Q: What does DFT-PBEsol give for ordered In$_{0.625}$Ga$_{0.375}$Sb (space group No. 160) (remark: without LO-TO splitting)?
A: The highest phonon wavenumber at q = 0 (without LO–TO splitting) is 207 cm-1.

Task: estimate the DFT-r2SCAN result for Ti6Nb4CoPd (space group I4/mmm) (+1% biaxial strain in the (110) plane) (remark: without LO-TO splitting).
Answer: highest phonon wavenumber at q = 0 (without LO–TO splitting) 267 cm-1

Task: estimate the r2SCAN+D3(BJ) result for BiF$_{12}$MgSb (space group No. 1) (+3% biaxial strain in the (001) plane).
Answer: E(ε) − E(0) 4.149 meV per atom and mean in-plane stress σ$_{∥}$ (positive = tensile) 1.594 GPa

Task: estimate the DFT-HSE06 result for Ti2GeSi3 (space group Cm).
Answer: density of states within about 0.2 eV of the Fermi energy 0.343 states/eV per atom

Task: estimate the HISS+SOC result for AsBa$_{4}$BiO$_{8}$ (space group No. 65) (-1.5% uniaxial strain along [100]).
Answer: calculated smallest valence-to-conduction band gap at the same k-point 3.695 eV, E(ε) − E(0) 1.647 meV per atom and σ (uniaxial, tension positive) -2.164 GPa

Q: What does PBEsol+D3 give for B$_{2}$GaN$_{2}$P (space group No. 119) (+2.4% biaxial strain in the (001) plane)?
A: The atomic volume is 9.9 A^3/atom.

Task: estimate the WC result for PtV$_{7}$ (space group No. 229).
Answer: density of states within about 0.2 eV of the Fermi energy 0.973 states/eV per atom

Task: estimate the LAK result for Br$_{4}$CdNb (space group No. 12) (on the lattice of NbCdI4).
Answer: density of states within about 0.2 eV of the Fermi energy 0.770 states/eV per atom

When unstrained Cd (P63/mmc) is measured, the volume is 21.59 Å³/atom (diffraction).
Q: What does optPBE-vdW give for hcp Cd (space group No. 194) (-1.5% uniaxial strain along [11-20])?
A: The atomic volume is 24.0 A^3/atom.

Task: estimate the rVV10 result for TaReS₃Te (space group P3m1).
Answer: incompressibility 49 GPa

Task: estimate the DFT-PBEsol result for tetragonal zircon BiO$_{4}$V (+0.8% biaxial strain in the (001) plane).
Answer: E(ε) − E(0) 1.029 meV per atom and mean in-plane stress σ$_{∥}$ (positive = tensile) 1.417 GPa

Task: estimate the DFT-PBEsol result for Cs$_{2}$I$_{6}$Po (space group No. 87) (+3% biaxial strain in the (001) plane).
Answer: one-third of the trace of the high-frequency dielectric tensor 5.337, isotropically averaged refractive index n(λ → ∞) 2.310 and optical birefringence (extraordinary minus ordinary) 0.026

Task: estimate the HSE12s result for Cd3BiClI2 (space group Pm).
Answer: speed of sound (shear waves, polycrystal) 1.107 km s⁻¹ and Debye temperature derived from elastic moduli 107.4 K

Task: estimate the DFT-HSE06 result for Ir$_{2}$MoTiY (space group No. 119).
Answer: calculated bandgap energy 0.00 eV

Q: What does SG4 give for InSb$_{2}$ScTe$_{6}$ (space group No. 44)?
A: The atomic volume is 29.8 A^3/atom.

Task: estimate the DFT-HSE06 result for Sr2NiCuSb2 (space group P-6m2) (remark: without LO-TO splitting).
Answer: highest phonon wavenumber at q = 0 (without LO–TO splitting) 205 cm-1